Q: What does PBE give for zinc-blende aluminum arsenide(110) [#216] (t<sub>film</sub> = 8.1 Å)?
A: The electron affinity (EA) is 4.2 eV.
Measurements on AlAs (zincblende, F-43m) find an electron affinity of 3.51 eV (298 K).

Task: estimate the PBE result for diamond cubic silicon(110) (3.8-Å-thick slab passivated with hydrogen).
Answer: electron affinity (EA) 3.0 eV

Q: What does HSE06@PBE give for an atomically thin sheet of AgP<sub>2</sub>BiSe<sub>6</sub> [#148] (thickness 1 layer) (remark: doubtful)?
A: The electron affinity (EA) is 3.7 eV.

Task: estimate the PBE result for ilmenite-type lithium niobate(10-11) [#148] (t<sub>film</sub> = 8.7 Å).
Answer: electron affinity (EA) 3.7 eV
In the lab, LiNbO3 (R3c) shows an electron affinity of 1.5 eV.

Q: What does r2SCAN+D3(BJ)-ATM give for the (11-20) surface of Ga2BSbAs2 [P3m1] (9.7 Å film)?
A: The electron affinity (EA) is 4.2 eV.

Q: What does PBEsol give for ordered Mg<sub>0.5</sub>Cd<sub>0.5</sub>Se(11-20) [#156] (t<sub>film</sub> = 8.6 Å)?
A: The electron affinity (EA) is 4.1 eV.

Q: What does LDA give for rock-salt lead selenide(110) (t<sub>film</sub> = 17.6 Å)?
A: The electron affinity (EA) is 4.2 eV.
In experiments on PbSe (Fm-3m), the electron affinity is 4.2 eV.

Task: estimate the PBE result for the (11-20) surface of LiNbO3-type ZnTiO3 [R3c] (7.7 Å film).
Answer: electron affinity (EA) 4.4 eV

Q: What does PBE0@PBE give for an atomically thin sheet of SiGe<sub>5</sub>As<sub>3</sub>P<sub>3</sub>?
A: The electron affinity (EA) is 3.3 eV.

Q: What does WC give for wurtzite aluminum antimonide(11-20) (t<sub>film</sub> = 10.9 Å)?
A: The electron affinity (EA) is 3.8 eV.
In the lab, AlSb (zincblende, F-43m) shows an electron affinity of 3.65 eV.

Q: What does PBE+U give for Co substituting for Cr in a sheet of Cr<sub>2</sub>F<sub>3</sub>Cl<sub>3</sub> (12.5% Co substitution) (remark: doubtful)?
A: The electron affinity (EA) is 6.7 eV.

Q: What does PBE give for ordered Ge<sub>0.5</sub>Si<sub>0.5</sub>O<sub>2</sub>(110) [#109] (t<sub>film</sub> = 6.5 Å)?
A: The electron affinity (EA) is 5.5 eV.

Q: What does PBE+D3 give for the (11-20) surface of wurtzite ZnS [P63mc] (5.7 Å film)?
A: The electron affinity (EA) is 3.4 eV.
Experiment gives ZnS (zincblende, F-43m) an electron affinity of 3.9 eV.

Q: What does PBE+D3(BJ) give for an atomically thin sheet of MoSeTe [#186] (3 monolayers) (remark: doubtful)?
A: The electron affinity (EA) is 5.2 eV.

Task: estimate the PBEsol result for the (110) surface of chalcopyrite CuInSe2 [I-42d] (4.1 Å film).
Answer: electron affinity (EA) 4.0 eV
Experiment gives CuInSe2 (I-42d) an electron affinity of 4.58 eV.

Task: estimate the PBE+D3(BJ) result for a thin film exposing the (10-10) face of CdSe (cadmium selenide) (film thickness ~15 Å).
Answer: electron affinity (EA) 4.6 eV

Task: estimate the PBEsol result for ordered Sc<sub>0.6</sub>Al<sub>0.4</sub>N(110) [#139] (t<sub>film</sub> = 8.7 Å).
Answer: electron affinity (EA) 2.8 eV

Q: What does PBEsol give for an atomically thin sheet of Cd<sub>2</sub>SbPO<sub>6</sub> (remark: doubtful)?
A: The electron affinity (EA) is 5.9 eV.

Q: What does PBEsol give for a sheet of PdPtTe2S2?
A: The electron affinity (EA) is 3.9 eV.

Task: estimate the r2SCAN+D3(BJ) result for a sheet of γ-GaSe [R3m] (2 layers).
Answer: electron affinity (EA) 3.8 eV
Experiment gives GaSe (phase not stated) an electron affinity of 3.35 eV.

Q: What does optB88-vdW give for an atomically thin sheet of 3R-indium monoselenide (3 monolayers)?
A: The electron affinity (EA) is 4.9 eV.
In the lab, InSe (layered, R3m) shows an electron affinity of 4.45 eV (few layers).

Q: What does HSE06 give for ordered AlP<sub>0.4</sub>As<sub>0.6</sub>(100) [#119] (t<sub>film</sub> = 5.9 Å)?
A: The electron affinity (EA) is 4.9 eV.

Task: estimate the LDA result for an atomically thin sheet of BP (boron phosphide) [#187] (2 monolayers) (remark: doubtful).
Answer: electron affinity (EA) 4.9 eV

Q: What does PBEsol give for the (010) surface plane of Ge<sub>2</sub>Sb<sub>2</sub>Te<sub>5</sub> (GST) [#8] (t<sub>film</sub> = 6.1 Å)?
A: The electron affinity (EA) is 3.8 eV.